Q: What does r2SCAN+rVV10 give for Sb2AsS2 in C2/m, monoclinic?
A: The volume is 25 Å³/atom.
As measured, it has a volume of 24.04 Å³/atom (diffraction).

Q: What does r2SCAN+rVV10 give for ZrHf3O in Cm, monoclinic?
A: The volume is 18 Å³/atom.

Q: What does r2SCAN+rVV10 give for PdSb7Te16F48 in P1, triclinic?
A: The volume is 18 Å³/atom.

Q: What does r2SCAN+U give for Ge2VO6 in C2/c, monoclinic?
A: The volume is 13 Å³/atom.

Task: estimate the DFT-r2SCAN result for GaCo5Sc2B2 in P4/mbm, tetragonal.
Answer: volume 11 Å³/atom

Task: estimate the DFT-r2SCAN result for Sc15LiC8 in P3m1, trigonal.
Answer: volume 18 Å³/atom

Task: estimate the DFT-r2SCAN result for GaTa16C8As7 in P-6m2, hexagonal.
Answer: volume 14 Å³/atom

Task: estimate the DFT-r2SCAN result for CoAs2O6 in P-31m, trigonal.
Answer: volume 10 Å³/atom

Q: What does DFT-r2SCAN give for cubic antiperovskite ZnNi3N?
A: The volume is 10 Å³/atom.

Q: What does DFT-r2SCAN give for Au8NbO32As7 in C2, monoclinic?
A: The volume is 16 Å³/atom.

Q: What does DFT-r2SCAN give for In4Au3K in Pnma, orthorhombic?
A: The volume is 26 Å³/atom.

Task: estimate the DFT-r2SCAN result for half-Heusler SnAuY in F-43m, cubic.
Answer: volume 25 Å³/atom
Experiment gives SnAuY (P63mc) a volume of 22.87 Å³/atom (diffraction).

Q: What does DFT-r2SCAN give for Cu4KAs2 in R-3m, rhombohedral?
A: The volume is 18 Å³/atom.

Task: estimate the DFT-r2SCAN result for NiNb4Si in P4/mcc, tetragonal.
Answer: volume 16 Å³/atom

Q: What does DFT-r2SCAN give for Pd2Y5 in C2/c, monoclinic?
A: The volume is 28 Å³/atom.

Q: What does vdW-DF3-opt2 give for As2TeSe6 in C2/m, monoclinic?
A: The volume is 24 Å³/atom.

Task: estimate the r2SCAN+U result for CrBiCa2O6 in Cmc21, orthorhombic.
Answer: volume 15 Å³/atom

Q: What does DFT-r2SCAN give for full-Heusler SnMnPd2?
A: The volume is 16 Å³/atom.
As measured, SnMnPd2 (Fm-3m) has a volume of 16.25 Å³/atom (diffraction).

Q: What does DFT-r2SCAN give for Y4RhAl in F-43m?
A: The volume is 26 Å³/atom.

Task: estimate the r2SCAN+U result for FeAs3O9 in Cc, monoclinic.
Answer: volume 14 Å³/atom

Q: What does r2SCANh give for Sn7FeBa24O40 in C2, monoclinic?
A: The volume is 19 Å³/atom.

Task: estimate the r2SCAN+rVV10 result for Bi2CoHo5 in Pnma, orthorhombic.
Answer: volume 26 Å³/atom

Q: What does DFT-r2SCAN give for Sr5Si2P6 in Pbam, orthorhombic?
A: The volume is 25 Å³/atom.

Task: estimate the r2SCAN+rVV10 result for NdCrB4 in Pbam.
Answer: volume 10 Å³/atom

Task: estimate the r2SCAN+U result for Nb3FeNd2Ca2O14 in P2/c, monoclinic.
Answer: volume 13 Å³/atom

Task: estimate the DFT-r2SCAN result for Fe7Hf2 in C2/m, monoclinic.
Answer: volume 14 Å³/atom

Q: What does DFT-r2SCAN give for lithium metaarsenate in R3c, rhombohedral?
A: The volume is 9 Å³/atom.
In experiments on LiAsO3 (R-3), the volume is 9.48 Å³/atom (diffraction).

Q: What does DFT-r2SCAN give for Co20Mn3B6 in Fm-3m, cubic?
A: The volume is 10 Å³/atom.

Task: estimate the HSEsol result for LuCaNaF6 in P3, trigonal.
Answer: volume 12 Å³/atom

Q: What does DFT-r2SCAN give for Ag32RhSc31 in Im-3m, cubic?
A: The volume is 20 Å³/atom.

Q: What does DFT-r2SCAN give for PbRh2Pr in Fm-3m, cubic?
A: The volume is 20 Å³/atom.

Task: estimate the DFT-r2SCAN result for Cu2RuY3 in P4/mmm, tetragonal.
Answer: volume 20 Å³/atom